First-principles data

Cs2NbOF5 (I4mm)
functional: r²SCAN
atomic volume: 21.6 Å³/atom

AlGeTe3 (R-3)
functional: HSE06
computed lowest direct bandgap: 1.83 eV

LuPbBi (No. 129)
functional: r²SCAN+rVV10
net magnetization: 0.00 μ_B/atom

Rb6(TeO3)TeF2 (Cm)
functional: r²SCAN
atomic volume: 26.9 Å³/atom

CaNb$_{2}$O$_{6}$ (No. 12)
functional: PBE
ε$_{∞}$: 4.18
min. optical phonon freq. (Γ point): 136 cm⁻¹
highest zone-centre phonon wavenumber with the longitudinal-optical (LO) correction: 867 cm⁻¹
combined spectral width of the hyperbolic regions: 592 cm⁻¹

BaPdGe (No. 198)
functional: r²SCAN
flat-surface absorptance averaged over the solar spectrum: 50 %
negative of the ratio of the real to the imaginary part of the permittivity at 633 nm: 0.00
R at 633 nm: 48 %
visible light transmittance of a film 10 nm thick: 26 %
polarization contrast in reflectance at 633 nm: 0 points
second-highest principal plasma energy divided by the highest: 1

TiTa2Ge2 (P4/mbm)
functional: r²SCAN
ΔH$_{f}$: -0.47 eV atom⁻¹

K$_{2}$Zn(TeO$_{3}$)$_{2}$ (No. 166)
functional: r²SCAN
atomic volume: 16.6 Å³/atom

monoclinic NaSbS$_{2}$
functional: HSE06
computed lowest direct bandgap: 1.68 eV
volumetric mass density: 3.52 g/cc
energy relative to competing phases: -53 meV per atom
experiment: NaSbS2 (alloy, Fm-3m): smallest direct gap = 2.0 eV (film, optical absorption); NaSbS2 (β, NaCl type, high-temperature modification, Fm-3m): density = 3.54 g/cm³ (directly measured, not X-ray density)

MgNb$_{2}$S$_{4}$ (No. 6)
functional: r²SCAN
atomic volume: 18.1 Å³/atom

Tl$_{2}$IBr (No. 123)
functional: r²SCAN+rVV10
volumetric mass density: 7.60 g/cc
energy relative to competing phases: 10 meV per atom
energy of cohesion: 2.74 eV atom⁻¹

KAc$_{5}$Te$_{6}$S$_{6}$ (No. 25)
functional: r²SCAN+rVV10, for the best-conducting or the mean polarisation
lowest plasmon energy for the most conductive or the average polarisation: 2.66 eV

Li$_{2}$(NH$_{3}$)CN$_{2}$ (No. 1)
functional: r²SCAN+rVV10
volumetric mass density: 1.24 g/cc
energy relative to competing phases: 43 meV per atom
energy of cohesion: 4.15 eV atom⁻¹

SrSn$_{2}$P$_{2}$ (No. 166)
functional: HSE06
computed band gap E$_{g}$: 0.12 eV

InZrS2 (P-3m1)
functional: r²SCAN
min. optical phonon freq. (Γ point): 4 cm⁻¹
highest zone-centre vibrational wavenumber excluding the longitudinal-optical (LO) shift: 332 cm⁻¹

Na$_{3}$VO$_{4}$ (No. 215)
functional: r²SCAN
static k value: 4.9

Ca$_{2}$Ge$_{2}$Bi (No. 127)
functional: PBEsol
atomic volume: 25.0 Å³/atom

YbRhIn$_{5}$ (No. 123)
functional: r²SCAN
volumetric mass density: 8.87 g/cc
energy relative to competing phases: -26 meV per atom
energy of cohesion: 3.30 eV atom⁻¹
DOS at E$_{F}$: 0.38 per eV per atom

AgCuNa₄As₂ (No. 51)
functional: r²SCAN+rVV10
atomic volume: 21.4 Å³/atom

Ca$_{3}$Rh$_{2}$H$_{9}$ (No. 164)
functional: PBEsol
ΔH$_{f}$: -0.61 eV atom⁻¹

K2LiAlAs2 (Pmmn)
functional: r²SCAN+rVV10
ΔH$_{f}$: -0.66 eV atom⁻¹

AcC$_{6}$ (No. 191)
functional: r²SCAN
atomic volume: 11.9 Å³/atom

Ra$_{2}$MgF$_{6}$ (No. 225)
functional: HSE06, on the structure from r²SCAN, of the electrons alone, at long wavelengths
refractive index from the HSE06 hybrid functional: 1.540
birefringence Δn calculated with HSE06: 0.000

MgSc$_{2}$Te$_{2}$I$_{4}$ (No. 12)
functional: r²SCAN+rVV10
atomic volume: 33.9 Å³/atom

AgAuGa$_{2}$Te$_{4}$ (No. 82)
functional: HSE06
computed band gap E$_{g}$: 0.68 eV

Sr2AgAs2H (P3m1)
functional: r²SCAN
volumetric mass density: 5.04 g/cc
energy relative to competing phases: 54 meV per atom

Mg$_{2}$Ga$_{2}$Se$_{4}$S (No. 164)
functional: HSE06
computed lowest direct bandgap: 1.53 eV

ThTaN$_{3}$ (No. 62)
functional: r²SCAN+rVV10, averaged at 300 K
direction-averaged hole mass: 0.46 mₑ

TlPaO4 (I41/a)
functional: r²SCAN
atomic volume: 13.5 Å³/atom

vacancy-ordered double perovskite Cs2TeBr6 (Fm-3m)
functional: r²SCAN+rVV10
volumetric mass density: 4.52 g/cc
energy relative to competing phases: -115 meV per atom
energy of cohesion: 2.69 eV atom⁻¹

VO(PO$_{4}$) (No. 62)
functional: r²SCAN
ΔH$_{f}$: -2.41 eV atom⁻¹
experiment: VO(PO4) (phase not stated): formation enthalpy = -1658.5 kJ/mol (298 K)

CsInBi (No. 129)
functional: r²SCAN+rVV10
net magnetization: 0.00 μ_B/atom